{"formula": "Ta4HfNbC2N4", "sg": "No. 156", "xc": "MACE-MPA-0 (machine-learned potential)", "energy of formation [eV/atom]": -0.8}
{"formula": "BaSrTi2O6", "sg": "Fm-3m", "xc": "r2SCAN meta-GGA", "hole mass (harmonic mean over directions) [m_e]": 1.170}
{"formula": "L12 Pt3Ga", "sg": "No. 221", "xc": "DFT (PBE)", "density of states within about 0.2 eV of the Fermi level [states/eV per atom]": 0.633, "mean Fermi velocity [10⁵ m/s]": 3.535}
{"formula": "Mg4GeSiO8", "sg": "No. 216", "case": "on the lattice of Mg4SnSiO8", "xc": "PBE0", "computed smallest direct gap [eV]": 5.985}
{"formula": "HfZrO4", "sg": "No. 7", "xc": "rev-vdW-DF2", "volume [Å³/atom]": 11}
{"formula": "AlBN2", "sg": "No. 115", "case": "+2% biaxial strain in the (110) plane", "xc": "DFT (PBEsol)", "lowest optical phonon at the zone centre (negative if imaginary) [cm⁻¹]": 408.1, "mean electronic relative permittivity": 4.924, "long-wavelength refractive index (mean over directions)": 2.219}
{"formula": "BeCdNCl", "sg": "No. 156", "case": "at 20 GPa", "xc": "PET-OMAD-S (machine-learned potential)", "remark": "without LO-TO splitting", "top optical phonon [cm-1]": 1263}
{"formula": "Ba2FeTaO6", "sg": "No. 123", "case": "spins ferromagnetic", "xc": "DFT (PBE)", "net moment [μB/atom]": 0.4}
{"formula": "MnTe", "sg": "No. 36", "xc": "WC", "remark": "doubtful", "mean electron mass [m_e]": 1.67}
{"formula": "w-BN", "sg": "P63mc", "xc": "DFT-LDA", "energy relative to the P63/mmc structure [meV/atom]": -48.09}
{"formula": "Sn4ZnSe5", "sg": "No. 139", "xc": "PET-OMAD-S (machine-learned potential)", "remark": "without LO-TO splitting", "top optical phonon [cm-1]": 183}
{"formula": "Hf3ZrO8", "sg": "No. 111", "case": "+0.5% biaxial strain in the (001) plane", "xc": "DFT (PBEsol)", "volume [Å³/atom]": 11}
{"formula": "TaNbCo4", "sg": "No. 216", "case": "spins alternating (001) planes", "xc": "DFT (PBEsol)", "density [g/cm³]": 11.58, "mean distance to the nearest neighbour [Å]": 2.478}
{"formula": "rock salt YS", "sg": "No. 225", "xc": "DFT-LDA", "density of states within about 0.2 eV of the Fermi level [states/eV per atom]": 0.415, "mean Fermi velocity [10⁵ m/s]": 9.549, "shear modulus (Hill average) [GPa]": 52.07, "Young's modulus (Hill average) [GPa]": 135.6, "elastic constant C11 [GPa]": 286.4, "elastic constant C12 [GPa]": 27.84, "measured": "shear modulus = 48.88 GPa (NaCl type, polycrystal), Young's modulus = 125.5 GPa (single crystal, isotropic average of ultrasonic single-crystal elastic constants), C11 = 250 GPa, C12 = 20 GPa"}
{"formula": "FeCrSiGe", "sg": "No. 4", "case": "+0.5% biaxial strain in the (100) plane", "xc": "DFT (PBEsol)", "longest distance from Si to its first shell of neighbours [Å]": 2.591, "strain normal to the (100) plane [%]": -0.328}
{"formula": "MgCd2ZnO4", "sg": "No. 160", "xc": "SevenNet-0 (machine-learned potential)", "shear modulus (Hill average) [GPa]": 26.94, "Young's modulus (Hill average) [GPa]": 74.25, "elastic constant C11 [GPa]": 141.3, "elastic constant C12 [GPa]": 73.89, "elastic constant C13 [GPa]": 75.64, "elastic constant C33 [GPa]": 190.7}
{"formula": "CoAgSn2", "sg": "Pmn21", "xc": "r2SCAN meta-GGA", "energy of formation [eV/atom]": 0.2}
{"formula": "GeGa2S4", "sg": "No. 166", "case": "at 8 GPa", "xc": "DFT-LDA", "computed band gap [eV]": 0.0}
{"formula": "CuPt-ordered InGaAs2", "xc": "optB88-vdW", "volume [Å³/atom]": 27}
{"formula": "InScN2", "sg": "No. 8", "xc": "DFT (PBE)", "remark": "doubtful", "hole mass (harmonic mean over directions) [m_e]": 2.048}
{"formula": "hcp Mg", "sg": "P63/mmc", "case": "at 1.5 GPa", "xc": "LDA (VWN)", "mean Fermi velocity [10⁵ m/s]": 10.03}
{"formula": "BaAlSn", "sg": "No. 187", "xc": "vdW-DF2", "volume [Å³/atom]": 36}
{"formula": "SrPbBr4", "sg": "No. 129", "xc": "r2SCAN+D3(BJ)", "energy of formation [eV/atom]": -1.8}
{"formula": "VRu3B4", "sg": "No. 176", "xc": "DFT (PBE)", "lattice constant a [Å]": 7.263, "lattice constant c [Å]": 3.516}
{"formula": "HfCd2", "sg": "No. 194", "xc": "DFT (PBEsol)", "volume [Å³/atom]": 20}
{"formula": "PbSc2B2O7", "sg": "No. 155", "xc": "r2SCAN meta-GGA", "volume [Å³/atom]": 17}
{"formula": "SnSi3C4", "sg": "No. 215", "case": "-3.6% uniaxial strain along [111], other dimensions held", "xc": "DFT (PBEsol)", "static permittivity": 12}
{"formula": "CoNiAl2", "sg": "P4/mmm", "case": "+2.4% biaxial strain in the (100) plane, other dimensions held", "xc": "DFT-LDA", "remark": "without LO-TO splitting", "top optical phonon [cm-1]": 364}
{"formula": "cinnabar CdTe", "sg": "No. 154", "case": "on the lattice of HgTe", "xc": "DFT (PBEsol)", "bulk modulus [GPa]": 34, "measured": "unstrained CdTe (zincblende, F-43m): bulk modulus = 42 GPa"}
{"formula": "TiMo6Al", "sg": "No. 200", "case": "-1.5% uniaxial strain along [111]", "xc": "PET-OMat-S (machine-learned potential)", "energy relative to the unstrained cell [meV/atom]": 2.636, "uniaxial stress, positive in tension [GPa]": -3.526}
{"formula": "PdAg5Sn2", "sg": "No. 25", "case": "+3% biaxial strain in the (100) plane", "xc": "DFT (PBE)", "longest distance from Pd to its first shell of neighbours [Å]": 3.125, "strain normal to the (100) plane [%]": -2.590}
{"formula": "Zn5SSe3Te", "sg": "Imm2", "xc": "RPBE", "mean electron mass [m_e]": 0.10}